Calculated properties

Formula & Space group & Case & experiment & Method & Remark & Result \\
\hline
ZnC$_2$N$_2$S$_2$ & C2/m & - & - & DFT (LDA) & doubtful: it includes the strain energy of another functional's geometry & formation energy 0.0 eV per atom \\
GeS$_2$ & Fdd2 & -1.6% axial strain in the [010] direction & unstrained GeS2 (Fdd2): volume 24.82 Å³/atom (diffraction) & PET-OMAD-S (machine-learned potential) & - & volume 27 Å³ per atom \\
In$_4$ScLuS$_8$ & C2/m & (010) biaxial strain, ε = -2% & - & optB88-vdW & - & density of states within about 0.4 eV of the Fermi level 0.389 states/eV per atom \\
MgGeN2 & R-3m & - & - & PET-OMAD-S (machine-learned potential) & - & elastic Debye temperature 818.6 K \\
CoB & P6$_3$/mmc & - & - & DFT-r2SCAN & without LO-TO splitting & highest zone-center phonon frequency 761 cm⁻¹ \\
HfSiO4 & I41/amd & +1% biaxial strain in the (110) plane & unstrained HfSiO4 (I41/amd): volume 10.73 Å³/atom (diffraction) & DFT-PBEsol & - & volume 11 Å³ per atom \\
PbSiO$_3$ & Pm-3m & (001) biaxial strain, ε = -3% & - & DFT-HSE06 & - & calculated band gap 2.7 eV \\
Cu2ZnGeS3Te & Cm & +3% shear strain between [001] and [010] & - & DFT-HSE06 & - & mean distance to the nearest neighbour 2.326 Å; shortest distance from Cu to its first shell of neighbours 2.316 Å; longest distance from Cu to its first shell of neighbours 2.584 Å \\
Pt$_4$CrV & Pmmm & - & - & PBEsol+DMFT & - & largest lasting moment of a d shell in the paramagnet 2.589 μB; largest instantaneous moment of a d shell 3.147 μB \\
Sn$_4$S$_5$ & I4/m & - & - & PBEsol+D3(BJ) & - & calculated band gap 0.0 eV \\
Pb$_3$GeSe$_4$ & R-3m & - & - & PET-MAD-S 1.6 (machine-learned potential) & - & volume 28 Å³ per atom \\
alpha-Bi & - & - & - & BEEF-vdW & - & lowest optical phonon at the zone centre (negative if imaginary) 81.93 cm⁻¹ \\
TiNiCuAl & F-43m & -0.5% biaxial strain in the (001) plane & - & DFT-HSE06 & - & calculated band gap 0.0 eV \\
TiPt2In & P4/mmm & on the lattice of ScPt2In & - & DFT-PBEsol & - & resistivity times mean free path, ρλ (in the basal plane) 13.28 10⁻¹⁶ Ω m²; resistivity times mean free path, ρλ (along c) 14.49 10⁻¹⁶ Ω m² \\
NiPd$_5$ & P4/mmm & - & - & MACE-MPA-0 (machine-learned potential) & - & lowest optical phonon at the zone centre (negative if imaginary) 72.77 cm⁻¹ \\
In$_3$BN$_3$P & P3m1 & (11-20) biaxial strain, ε = +1% & - & AM05 & - & volume 15 Å³ per atom \\